Compound	Space group	Case	Theory	Result	experiment
MgCd2Zn3O6	C222	+1.5% shear strain between [100] and [010]	PBE	mean distance to the nearest neighbour 2.040 Å; shortest distance from Mg to its first shell of neighbours 1.994 Å; longest distance from Mg to its first shell of neighbours 1.996 Å	-
hcp Ni	P63/mmc	-2.4% biaxial strain in the (11-20) plane	PBE	density of states within about 0.2 eV of the Fermi level 1.932 states/eV per atom; mean Fermi velocity 2.144 10⁵ m/s; spin polarisation near the Fermi level -82.75 %; largest spin moment on one atom 0.673 μB	unstrained Ni (Fm-3m): ordered moment 0.6 μB (for Ni, reduced to saturation at 0 K)
Ni4Al2BiSb	Pm	-	r2SCAN	calculated band gap 0.00 eV	-
MnS	No. 119	-	PBE	volume 20.6 Å³ per atom	MnS (F-43m): volume 21.95 Å³/atom (diffraction)
ZrSSe	No. 156	-	optB86b-vdW	energy of formation -1.54 eV per atom	-
CrTaO$_{4}$	No. 109	biaxial ε$_{∥}$ = +2.4%, (110) plane	PBE+U	net moment 0.50 μB per atom	-
Ca$_{2}$ScTaO$_{6}$	No. 87	-	MACE-MPA-0 (machine-learned potential)	lowest optical phonon at the zone centre (negative if imaginary) -152.8 cm⁻¹	-
Ga$_{4}$AlBN$_{6}$	No. 156	-	PBEsol	mean electron mass 0.26 electron masses	-